DFT results

compound, symmetry, system, observed, functional, remark, result
Bi2Te3, R-3m, -, band gap = 0.15 eV (0 K), LDA (VWN), -, computed E_gap 0.18 eV
Hf2N4Zr, No. 6, -, -, DFT (PBE), -, "⟨dNN⟩ (Hf site, 4-fold coordination) 2.075 Å"
BaMn2O6Sr, No. 187, "[1-100] axis strained by +2.4%, remaining dimensions unchanged", -, DFT (PBE), not the ground state; doubtful: the gap is so narrow that the bands may be inverted, conduction-band effective mass 0.86 m₀
Pb4S2SeTe, No. 6, "+2.25% biaxial strain parallel to (100), zero out-of-plane strain", -, DFT (PBE), -, conduction-band effective mass 0.28 m₀
lead nickel vanadate, No. 148, -, -, PBE+U, -, lattice parameter a 5.060 Å; cell length c 22.08 Å
Na2NbO6Ta, No. 123, sheared by +3.38% between the [001] and [100] axes, -, DFT (PBE), doubtful, directionally averaged hole effective mass (harmonic mean) 1.666 m₀
rock-salt cesium bromide, -, -, -, DFT (PBE), doubtful, directionally averaged hole effective mass (harmonic mean) 1.645 m₀
bcc potassium metal, -, under 3 GPa pressure, K (Im-3m) at ambient pressure: volume = 75.62 Å³/atom (diffraction), DFT (PBE), -, V/N 49.6 Å³ per atom
CaCdO2, No. 123, -, -, DFT-LDA, -, lowest optical-branch frequency at the BZ center (negative for an imaginary mode) 132.8 1/cm
Au3Ni3Sn2, No. 25, -, -, DFT (PBE), -, electronic DOS in a window of about ±0.2 eV centered on the Fermi energy 0.616 states/eV per atom
RbAsF6, R-3, -, -, PBE+D3, doubtful, V/N 16.8 Å³ per atom
CdP2Sn2, No. 99, under 10 GPa pressure, -, PET-OMat-S (machine-learned potential), -, V/N 24.1 Å³ per atom
Cd5Ge3H, I4/mcm, -, -, DFT (PBE), -, V/N 20.6 Å³ per atom
Al2AuGaSb4, No. 8, -, -, DFT (PBE), -, E_f -0.06 eV/atom
NbW, Cmmm, -, -, DFT-LDA, -, electronic DOS in a window of about ±0.2 eV centered on the Fermi energy 0.567 states/eV per atom; mean Fermi speed 8.208 10⁵ m/s
tungsten trisulphide, No. 74, "biaxial ε∥ = +2%, (010) plane", -, DFT (PBEsol), -, longest W–X distance (X = first-shell neighbor) 2.385 Å; strain perpendicular to the (010) plane -1.050 %
Si5Sn, No. 156, -, -, DFT (PBEsol), -, V/N 22.5 Å³ per atom
L12 NiPt3, -, -, -, DFT (PBEsol), -, electronic DOS in a window of about ±0.4 eV centered on the Fermi energy 1.460 states/eV per atom; largest atomic spin magnetic moment 0.901 Bohr magnetons
germanium monosulfide, No. 225, in the unit cell of GeSe, "unstrained GeS (Pnma): band gap = 1.59 eV (single crystal, room-temperature absorption)", DFT (PBEsol), doubtful: the gap is so narrow that the bands may be crossed or inverted, computed E_gap 0.05 eV
C2HfO8Ti, No. 119, under 1.5 GPa pressure, -, DFT (PBEsol), -, "lattice parameter a 6.268 Å; cell length c 5.317 Å; crystallographic density Dx 6.016 g/cm³; mean distance to the closest neighbouring atom 1.507 Å; ⟨dNN⟩ (Ti site, 8-fold coordination) 2.070 Å"
PdPt3Si4, No. 38, -, -, MACE-MPA-0 (machine-learned potential), -, Hill shear modulus 69.73 GPa; Hill-averaged Young's modulus 185.4 GPa
AsBrMg2, No. 160, under 2 GPa pressure, -, DFT (PBE), -, V/N 27.6 Å³ per atom
Se4TiZr, No. 119, "biaxial ε∥ = +3%, (001) plane", -, revPBE, doubtful, electronic DOS in a window of about ±0.2 eV centered on the Fermi energy 0.184 states/eV per atom
NbO4Sn, No. 65, under 9 GPa pressure, -, vdW-DF2, -, computed E_gap 0.00 eV